First-principles data

With MS2, we obtain for Zn₄OTeS₂ [P4̄2m] (remark: doubtful: the gap is so narrow that the bands may be crossed or inverted) a calculated VBM–CBM gap of 0.14 eV.

With r²SCAN, we obtain for YCuIn [C2/m] a density of electronic states g(E) within roughly 0.2 eV on either side of the Fermi level of 0.511 states/eV per atom, a ħω_p (directional average) of 3.959 eV and a direction-averaged ρλ of 16.79 10⁻¹⁶ Ω m².

With HSE, we obtain for Ta5Fe [P4/mmm] (-2.4% biaxial strain in the (100) plane) (remark: without LO-TO splitting) a highest-frequency Γ mode without LO–TO splitting of 240 cm^-1.

Calculations on H2AsPZrO6 [P3m1] with r2SCAN+D3(BJ) yield a hole effective mass (harmonic mean over directions) of 1.902 m_0 and a frequency of the highest optical mode at Γ in the computed cell of 2511 cm^-1.

With G0W0+BSE, we obtain for FeAuF₆ [R3̄] an Eb^exc of the direct-exciton ground state of 1.668 eV, a lowest dipole-allowed exciton energy of 4.047 eV and a RI at 589 nm (incl. excitons) of 2.097.

With HSE, we obtain for Rb₂PtSe₂ [Immm] ((100) plane strained biaxially by +3.6%) a calculated Eg (direct) of 2.596 eV, an energy difference ΔE with respect to the unstrained lattice of 12.06 meV/atom and a mean biaxial stress (tension positive) of 1.710 GPa.

With PET-OMAD-S (machine-learned potential), we obtain for TaTi2W2Mo [Amm2] (remark: without LO-TO splitting) a highest-frequency Γ mode without LO–TO splitting of 265 cm^-1.

Calculations on ordered Mg₀.₇₅Zn₀.₂₅O [Pm3̄m] ((001)-plane biaxial strain: +2%, cell clamped out of plane) with N12 yield an energy difference ΔE with respect to the unstrained lattice of 7.890 meV/atom and a mean biaxial stress (tension positive) of 7.019 GPa.

Calculations on SnZrPb₂O₇ [C2] with LAK yield a hole effective mass (harmonic mean over directions) of 2.224 m_0.

With PET-OMat-S (machine-learned potential), we obtain for OsTlCl₆ [R3̄m] (remark: doubtful: it relaxed to a cell whose proportions differ from the given one's by over 8%) a formation energy of -0.81 eV atom⁻¹.

Calculations on magnesiocoulsonite (MgV₂O₄) ((001)-plane biaxial strain: +3%, cell clamped out of plane) with r2SCAN+D3(BJ)-ATM (remark: not the ground state) yield a density of electronic states g(E) within roughly 0.4 eV on either side of the Fermi level of 0.489 states/eV per atom, a spin polarisation in the vicinity of the Fermi level of 99.94 %, a maximum atom-resolved spin moment of 1.673 Bohr magnetons, an energy difference ΔE with respect to the unstrained lattice of 21.18 meV/atom and a mean biaxial stress (tension positive) of 9.953 GPa. When MgV2O4 (Fd-3m) is measured, the ordered moment is 0.47 μB (for V, the component along c, at a low temperature, by neutron diffraction, on a single crystal).

With r2SCAN+D3(BJ)-ATM, we obtain for YLuCu₂Te₄ [P2/m] a formation energy of -1.02 eV atom⁻¹.

With r2SCAN+SOC, we obtain for Zr6C3N2 [C2/m] a V/N of 13.9 Å3/atom.

With GGA-PBEsol, we obtain for Y₃RhAl₃Ge₂ [P6̄2m] a bulk resistivity at room temperature of 38.0 μΩ cm.

Calculations on HfTiCo₂W₂ [Imm2] with PET-OMat-S (machine-learned potential) yield a Voigt–Reuss–Hill shear modulus of 76.60 GPa, a VRH-averaged elastic modulus E of 204.1 GPa, a ν (Hill average) of 0.332, a vL (polycrystal) of 4.882 km/s, a transverse wave speed cT in a polycrystalline solid of 2.446 km/s and a Debye temperature (elastic) of 328.4 K.

Calculations on AuRhS₂ [R3̄m] with CAM-B3LYP yield a calculated Eg (direct) of 5.069 eV.

Calculations on Sc₂HfN₃ [Immm] with rev-vdW-DF2 yield a formation energy of -2.16 eV atom⁻¹.

With GGA-PBEsol, we obtain for NaAlS2 [I-4m2] a formation energy of -1.15 eV atom⁻¹.

With MS-PBEl, we obtain for RaAgSF [P4/nmm] a formation energy of -1.92 eV atom⁻¹.

With PET-MAD-S 1.6 (machine-learned potential), we obtain for NaFeS₃ [R3̄] ((0001)-plane biaxial strain: +2%, cell clamped out of plane) (remark: doubtful: it relaxed to a cell whose proportions differ from the given one's by over 8%) an energy difference ΔE with respect to the unstrained lattice of 6.009 meV/atom and a mean biaxial stress (tension positive) of 2.523 GPa.

Calculations on YScSi [I4/mmm] with GGA-PBEsol (remark: without LO-TO splitting) yield a highest-frequency Γ mode without LO–TO splitting of 279 cm^-1.

With r²SCAN, we obtain for RbPtF6 [R-3] (on the lattice of KPtF6) a density of electronic states g(E) within roughly 0.2 eV on either side of the Fermi level of 1.269 states/eV per atom.

With vdW-DF3-opt2, we obtain for SrV₂O₆ (strontium metavanadate) [C2/m] (remark: doubtful: it relaxed to a cell whose proportions differ from the given one's by over 8%) an effective mass of electrons of 2.25 m_0.

Calculations on ordered Mg₀.₇₅Cd₀.₂₅S [Cmmm] with PET-OMat-S (machine-learned potential) yield a formation energy of -1.18 eV atom⁻¹.

With WC, we obtain for CaNi₂Ga [R3̄m] (remark: doubtful: it includes the strain energy of another functional's geometry) a formation energy of -0.38 eV atom⁻¹.

With r²SCAN, we obtain for RbAgZnO₂ [I4mm] (constrained to the RbKZnO₂ lattice) a calculated VBM–CBM gap of 0.55 eV.

Calculations on Co3Si [Pm-3m] (+0.75% biaxial strain in the (111) plane) with r²SCAN yield a net spin moment of 1.14 μB/atom.

Calculations on YHf₂TaO₈ [I4̄m2] with GGA-PBEsol (remark: doubtful: two programs disagree under PBEsol) yield a hole effective mass (harmonic mean over directions) of 2.309 m_0.

With DFT-LDA, we obtain for Sc₄CuRuAg₄ [Cmmm] a density of electronic states g(E) within roughly 0.4 eV on either side of the Fermi level of 0.566 states/eV per atom.

Calculations on Cu₂MnSnTeSe₃ [Cm] with r²SCAN yield a wavenumber of the lowest-lying optical phonon at the Brillouin zone centre (negative if imaginary) of 52.43 cm^-1.

Calculations on Pd₃Se₂ [R32] (at p = 7.5 GPa) with r²SCAN yield an a-axis lattice constant of 6.336 angstrom, a c lattice constant of 7.645 angstrom, a density of 8.943 g/cm3, a mean NN distance of 2.486 angstrom, a shortest center-to-vertex distance in the Pd coordination polyhedron of 2.486 angstrom and a longest Pd bond length in the first coordination shell of 2.731 angstrom.

With r2SCAN+rVV10, we obtain for Ge₃Bi₂Se₂Te₄ [R3m] a density of 6.868 g/cm3, a mean NN distance of 2.870 angstrom, an a-axis lattice constant of 4.152 angstrom, a c lattice constant of 63.35 angstrom and a mean bond length between the Bi site and its 6 nearest neighbours of 3.131 angstrom.